Simulation summary

Formula  Space group  Case  Theory  Remark  Result  experiment
Li₂AuIn  F4̄3m  -  PBEsol  -  a 6.436 angstrom  a = 6.466 Å (diffraction)
bare RuAl(110) surface  -  Sn atom (in C6H18N3Sn; bonded to 3 N, and to Ru of the surface) of reacted Sn(NMe2)4 (split into C6H18N3Sn (on Al and Ru) and C2H6N (on Al and Ru)), θ = 1.00 nm⁻²  r2SCAN+rVV10  other products may be lower  minimum bond distance r_min(Sn–N) 2.05 angstrom; largest bonded Sn–N distance 2.29 angstrom; d(Sn–Ru_surf) 2.53 angstrom; vertical offset Δz from the highest non-H atom of the pre-adsorption surface 2.5 angstrom  -
TlMo₃Te₃  P6₃/m  geometry optimized at the r²SCAN level  HSE06 + Boltzmann transport with a constant mean free path  not checked against measurements; without dispersion, so weakly bound layers or chains may lie too far apart; its Fermi surface is small, so slight doping could change this greatly; this method found a gap on its coarse mesh, which may be false  transverse ordinary magnetoresistance Δρ/ρ0 (three-axis mean, B × mean free path = 100 T·nm) 0.72 %; transverse ordinary magnetoresistance Δρ/ρ0 (three-axis mean, B × mean free path = 1000 T·nm) 56 %; orbital contribution to the longitudinal magnetoresistance at Bλ = 100 T nm, averaged over x, y and z 0.48 %; orbital contribution to the longitudinal magnetoresistance at Bλ = 1000 T nm, averaged over x, y and z 30 %  -
α-cristobalite SiO2(101) with 4.9 single silanols per nm²  -  reaction O-SiH(NMe2)2* + H → O-SiH(NMe2)(NMeCH2)* + H2 (hydrogen abstraction by a radical; following O-H* + SiH(NMe2)3 → O-SiH(NMe2)2* + HNMe2; the grafted Si is bonded to one O of the surface), 1.63 nm² cell  transition-state theory on HSE06-D3(BJ)//r2SCAN+rVV10  not checked against measurements  log10 of the rate in s⁻¹ per unoccupied site for gas-phase reactant at 1 Torr crossing the barrier at 100 °C 4.1; log10 of the rate in s⁻¹ per unoccupied site for gas-phase reactant at 1 Torr crossing the barrier at 200 °C 4.3; log10 of the rate in s⁻¹ per unoccupied site for gas-phase reactant at 1 Torr crossing the barrier at 300 °C 4.5; log10 of the rate in s⁻¹ per unoccupied site for gas-phase reactant at 1 Torr crossing the barrier at 400 °C 4.6  -
one Sc atom on a suspended graphene membrane with two adjacent carbon atoms missing  -  -  HSE06+rVV10 on r2SCAN+rVV10 geometries  not checked against measurements; leaving the opening costs more  energy barrier for passing through the monolayer from the landing site 1.10 eV  -
gaseous Pt(OH)  -  name: hydroxoplatinum  CCSD(T)//ωB97X-D3(BJ)  not checked against measurements  vertical ionization energy 9.38 eV; AIE 9.33 eV; EA_vert 1.92 eV; adiabatic electron affinity Eea 1.95 eV; vertical detachment energy of the anion 2.00 eV  -
indium gallium oxide (amorphous, 1 In per 2 Ga)  -  metal with the most spin at an O vacancy (charge +1)  LAK on r2SCAN geometries  not checked against measurements; a learned potential made the glass; the isotropic part lacks core polarization; such forms are almost never the stable ones; some sites may ionize in a larger cell  isotropic ¹¹⁵In hyperfine coupling (mean over 6 sites where that is In) 3603 MHz; Fermi-contact term of the ¹¹⁵In hyperfine interaction (lowest value among 6 sites where that atom is In) 1628 MHz; maximum isotropic ¹¹⁵In hyperfine coupling constant among 6 sites where that atom is In 6302 MHz; scatter (1σ) of the isotropic ¹¹⁵In hyperfine coupling (over 6 sites where that is In) 1849 MHz; isotropic ⁶⁹Ga hyperfine coupling (mean over 19 sites where that is Ga) 1944 MHz; isotropic ⁶⁹Ga hyperfine coupling (lowest of 19 sites where that is Ga) 977 MHz  -
gaseous IrMe(CO)3⁺  -  doublet, cation of: tricarbonyl(methyl)iridium  ωB97X-D3(BJ)  -  Hirshfeld charge of the iridium atom 0.38 e; methyl ligand Hirshfeld charge q(Me) -0.02 e; minimum Hirshfeld charge on a single CO ligand 0.18 e; most positive Hirshfeld charge on a single CO ligand 0.23 e; Hirshfeld atomic spin population of iridium 0.96; integrated Hirshfeld spin density on the methyl group 0.02  -
HI(ads) + O(ads) → OH(ads) + I(ads) on Si-terminated tetragonal MoSi₂(112)  -  -  rev-vdW-DF2  this method missed its lab check; the surface itself rearranges; the top lies below the separated reactants or products  activation barrier with respect to the separately adsorbed reactants -0.02 eV  -
rocksalt MgO  -  Gd-on-Mg substitution (Gd_Mg), charge state +1, free-carrier scattering neglected  PBEsol (partly with r2SCAN force constants) + T-matrix and Boltzmann transport  the same calculation in r2SCAN missed its lab check on dopants that give free carriers; the defect's scattering is probably a little low  lattice thermal conductivity at 300 K for a defect concentration of 1 × 10¹⁷ cm⁻³ 54.2 W/(m·K); κL at 300 K with 1 × 10¹⁸ defects/cm³ 53.8 W/(m·K); lattice thermal conductivity at 300 K for a defect concentration of 1 × 10¹⁹ cm⁻³ 50.5 W/(m·K); phononic thermal conductivity at 300 K with 1 × 10²⁰ defects per cubic centimeter 35.8 W/(m·K); lattice thermal conductivity κL (300 K, 1e21 defects/cm³) 13.7 W/(m·K)  -
TiO₂ (anatase, 8 f.u.) with 2 of the Ti sites occupied by In and 1 of the O sites vacant  -  most stable arrangement identified, P1 cell fully relaxed at 0 GPa, ideal anatase axis convention with a ≤ b  r2SCAN+rVV10  not checked against measurements; the anatase cell is probably only metastable; the anatase cell is partly reconstructed; an anion lies between two sites, so this means little; includes local shifts around the defects  average Ti polar off-centering along a 0.064 angstrom; avg. Ti polar shift ∥ b 0.001 angstrom; polar displacement parallel to c averaged over titanium sites 0.086 angstrom; P_ionic from formal oxidation states 13.4 μC/cm2  -
polar orthorhombic (Pca21) ZrO2 with Y on 6.25% of the cation sites, Ti on 3.12% of the cation sites and compensating vacancies on 1.56% of the O sites  -  stress-free, one quasi-random Zr29Y2TiO63 cell, single domain, axis 1 the long one and 3 along the polarization as counted from fluorite  r2SCAN+rVV10  not checked against measurements  elastic modulus C44 78 GPa; elastic modulus C55 75 GPa; elastic modulus C66 111 GPa  -
indium gallium oxide (amorphous, 2 In per 1 Ga)  -  O atom (neighbours Ga at 1.81 Å (which has 4 O), In at 2.13 Å (5 O), In at 2.15 Å (7 O); 2.25 Å from the defect) at an O vacancy (charge +2; the missing O was bonded to 2 In and 2 Ga; nearest metals Ga at 2.2 Å, In at 2.6 Å, In at 2.7 Å, Ga at 2.7 Å and Ga at 3.4 Å)  r2SCAN ΔSCF  not checked against measurements; a learned potential made the glass; without the cell's charged background, about 0.2 eV higher per unit of positive charge  O 1s chemical shift in binding energy, referenced to the average of all O sites in the defect-free film 0.12 eV  -
H-covered Ge(110)  -  neutral Sn atom on Ge's site, in-plane supercell area 1.36 nm²  ωB97M-V//r2SCAN+rVV10  r2SCAN+rVV10 missed its lab check  ΔE_seg(L6→L1, the top layer), negative for favourable segregation 0.05 eV; ΔE_seg from layer 6 to layer 2, negative when the atom prefers layer 2 -0.05 eV; total-energy difference E_3rd layer − E_6th layer -0.01 eV; fourth-layer segregation energy, referenced to the sixth layer, negative if favourable -0.01 eV  -
the reaction Al(N(CH3)2)Br* → Al(N(CH3)2)* + Br* on Al-terminated Al3Ti(110)  -  -  optB88-vdW//rev-vdW-DF2  this method puts whole depositions too far uphill  surface reaction energy ΔE, each adsorbate in its own cell 0.87 eV  -
gallium zinc oxide (amorphous, 1 Ga per 2 Zn)  -  Ga atom (neighbours O at 1.91, 1.93, 1.93, 1.96 and 1.97 Å; nearest metal Zn at 2.77 Å; 3.17 Å from the defect) at interstitial H (charge +1; as a hydroxyl; nearest metals Zn at 2.5 Å, Zn at 2.5 Å, Zn at 2.7 Å, Zn at 2.9 Å and Zn at 3.2 Å)  r2SCAN  such values missed their lab check; a learned potential made the glass; includes a lasting rearrangement of the glass  ⁷¹Ga quadrupolar coupling constant C_Q 18.2 MHz; quadrupolar asymmetry 0.79  -
ZnInGaO₄  R3m  Nb-on-Zn substitution (Nb_Zn), ordered cell, q = +3, no phonon-electron scattering, n_def = 1e20 cm⁻³, isotropic average  HSE06 (partly with r2SCAN force constants) + T-matrix and Boltzmann transport  the same calculation in r2SCAN missed its lab check on dopants that give free carriers; the defect's scattering is probably a little low; the real, disordered material conducts heat much less well  lattice thermal conductivity at 300 K with defect scattering from force-constant changes only 18.0 W/(m·K)  -
4H-SiC(0001̄) with bilayer-height steps and H termination away from the reaction site  -  reaction SiHCl3(g) → SiHCl2* + Cl* (dissociative adsorption) at two neighbouring atoms of a step's edge (bare Si and bare Si), in-plane supercell area 2.62 nm²  HSE06-D3(BJ)//r2SCAN+rVV10  r2SCAN+rVV10 missed its lab check on barriers; a lower path may exist; a spin crossing wasn't calculated; its electronic state is in doubt  ΔE‡ (from the adsorbed state) 0.28 eV; reverse barrier height Eb,rev 3.31 eV; effective energy barrier (largest climb from any state to any later state on the path) 0.28 eV  -
the gas-phase dissociative ionization e⁻ + RhFCl2 → RhCl2 + F⁺ + 2 e⁻  -  -  B2GP-PLYP-D3(BJ)//ωB97X-D3(BJ)  not checked against measurements  thermochemical threshold at 0 K 20.28 eV  -
hydrolysis of the Sn–O bond in the SnO₂ cluster model Sn(OH)₃-OSn(OH)₃ by H2O in aqueous solution  -  1 further explicit water, in pure water, hydrolysis  LC-ωPBE-D3(BJ)/SMD//B3LYP-D4  this method missed its lab check; includes the metal's uptake of water; the metal may hold too few waters; forms with a further bridge, which can be much lower, were left out  G(reactant complex) − G(separated reactants) at 25 °C -30.6 kJ mol⁻¹; ΔG(separated reactants → TS) at 25 °C for Sn–O rupture 1.5 kJ mol⁻¹; free energy of the product complex with respect to the isolated reactants at 25 °C -1.1 kJ mol⁻¹  -
Ta(NMe2)5 adsorbed on bare AlN(10-10)  -  coverage 0.59 per nm², intact  ωB97M-V//r2SCAN+rVV10  not checked against measurements; partly dissociated, with a bond stretched by over 18%; at best metastable, as a reacted form is lower in r2SCAN+rVV10  adsorption energy (negative if bound) -3.48 eV  -
indium zinc oxide (amorphous, 2 In per 1 Zn)  -  O atom (neighbours Zn at 1.99 Å (which has 4 O), Zn at 2.00 Å (4 O), In at 2.06 Å (5 O), In at 2.12 Å (5 O); 2.47 Å from the defect) at an O vacancy holding two H (charge +1; as two H on metals; the missing O was bonded to 3 In and 1 Zn; nearest metals In at 2.2 Å, In at 2.2 Å, In at 2.5 Å, Zn at 2.6 Å and In at 3.3 Å)  r2SCAN  a learned potential made the glass; the structure isn't a minimum in HSE06; this form is never the stable one in HSE06  one-third of the trace of the ¹⁷O hyperfine tensor -26.3 MHz; ¹⁷O hyperfine tensor eigenvalue closest to zero -6.9 MHz; principal ¹⁷O HFCC (middle in magnitude) -7.3 MHz; ¹⁷O hyperfine tensor eigenvalue of greatest magnitude -64.7 MHz  -
reaction TiCp(NH)Cl* → TiCpCl* + NH* on N/Ti-terminated TiN(100)  -  -  r2SCAN+rVV10//rev-vdW-DF2  this method puts whole depositions too far uphill  surface reaction energy ΔE, each adsorbate in its own cell 1.82 eV  -
VSi₂  P6₂22  off-center substitutional Cl at the V site  r2SCAN + defect scattering theory  not checked against measurements; only the initial slope, as a whole at.% may add far less  Δρ0,avg/c in the dilute limit 75.4 μΩ cm per at.%; residual resistivity increase per at.% of defects along [100], dilute limit 94.5 μΩ cm per at.%; out-of-plane (c-axis) residual resistivity per at.%, dilute limit 37.4 μΩ cm per at.%  -
the gas-phase ion-pair formation e⁻ + GeH2(PH3) → GeH(PH3)⁺ + H⁻ + e⁻  -  -  B2GP-PLYP-D3(BJ)//ωB97X-D3(BJ)  not checked against measurements  thermochemical threshold at 0 K 9.03 eV  -
single tungsten atom on the (0001) face of rhenium  -  -  transition-state theory on RPBE with r2SCAN+rVV10's prefactor  the same calculation in r2SCAN+rVV10 missed its lab check on barriers  adatom hop rate per path along the easy diffusion direction at 25 °C 1.4e+06 s⁻¹; adatom hop rate per path along the easy diffusion direction at 100 °C 2.4e+07 s⁻¹; adatom hop rate per path along the easy diffusion direction at 250 °C 6.3e+08 s⁻¹; adatom hop rate per path along the easy diffusion direction at 400 °C 3.8e+09 s⁻¹  -
isolated neutral Tc–Cs diatomic system  -  pair potential normalized to the Coulomb repulsion of the bare nuclei, lowest electronic state obtained  scalar-relativistic r2SCAN  not checked against measurements; r2SCAN's free Tc atom has a configuration that isn't the lowest in CCSD(T)  Coulomb screening function at an internuclear distance of 1.8 Å 0.000454; Coulomb screening function at an internuclear distance of 2 Å 0.000178; Coulomb screening function at an internuclear distance of 2.2 Å 6.82e-05; Coulomb screening function at an internuclear distance of 2.4 Å -1.51e-07; Coulomb screening function at an internuclear distance of 2.6 Å -2.39e-05  -
Rh self-diffusion along the Σ7 (321)[-111] symmetric tilt grain boundary in fcc Rh  -  -  RPBE  the same calculation in r2SCAN missed its lab check  activation energy Q for diffusion parallel to [1̄11], incl. any defect formation 1.45 eV; activation energy Q for diffusion parallel to [14̄5], incl. any defect formation 1.73 eV; change in diffusion activation energy from bulk to boundary (direction of lowest activation energy) -1.99 eV  -
Ba-substituted polar orthorhombic HfO₂ with Ba on 6.25% of cation sites and 3.12% of the O sites vacant to compensate it  -  (001) film, εxx = εyy = +2%, single SQS cell (Hf₃₀Ba₂O₆₂)  r2SCAN  not checked against measurements  lattice constant a 5.401 angstrom; b-axis lattice constant 5.130 angstrom; c 5.071 angstrom  -
monoclinic HfO₂  P2₁/c  Er-on-Hf substitution (Er_Hf)  HSE06  the host's gap may be too narrow; not checked against measurements; 4f levels left out  transition level ε(-/+) measured from the VBM 0.80 eV; transition level ε(-/+) measured down from the CBM 4.89 eV  -
unsupported 12-cation-layer slab model of the (101̄0) surface of α-Al₂O₃ (corundum, R3̄c)  -  pristine surface, indexed using lattice parameters 4.8, 4.8 and 13.0 Å  r2SCAN+rVV10  this method missed its lab check  deviation of the cation interplanar spacing d_1,2 from its bulk value (planes indexed from the surface, averaged over the two film surfaces) 0.2 %; deviation of the cation interplanar spacing d_2,3 from its bulk value (planes indexed from the surface, averaged over the two film surfaces) 7.1 %; deviation of the cation interplanar spacing d_3,4 from its bulk value (planes indexed from the surface, averaged over the two film surfaces) -3.4 %; deviation of the cation interplanar spacing d_4,5 from its bulk value (planes indexed from the surface, averaged over the two film surfaces) 2.4 %; deviation of the cation interplanar spacing d_5,6 from its bulk value (planes indexed from the surface, averaged over the two film surfaces) -1.2 %; deviation of the cation interplanar spacing d_6,7 from its bulk value (planes indexed from the surface, averaged over the two film surfaces) 0.9 %  -
isolated neutral Cd–Pt diatomic system  -  pair energy minus the sum of the isolated-atom energies, lowest state found  scalar-relativistic PBE0  not checked against measurements  interaction potential at an internuclear distance of 0.4 Å 8260.6 eV; interaction potential at an internuclear distance of 0.45 Å 5737.5 eV; interaction potential at an internuclear distance of 0.5 Å 4110.7 eV; interaction potential at an internuclear distance of 0.6 Å 2262.0 eV; interaction potential at an internuclear distance of 0.7 Å 1297.9 eV; interaction potential at an internuclear distance of 0.8 Å 761.4 eV  -